DFT results

PET-OMAD-S (machine-learned potential) predicts that L12 ScAl₃ has an average volume per atom of 17 A^3/atom.

Experimentally, LaTe (Fm-3m) has a volume of 33.32 Å³/atom (diffraction). LDA gives rock-salt LaTe [Fm-3m, no. 225] an average volume per atom of 32 A^3/atom.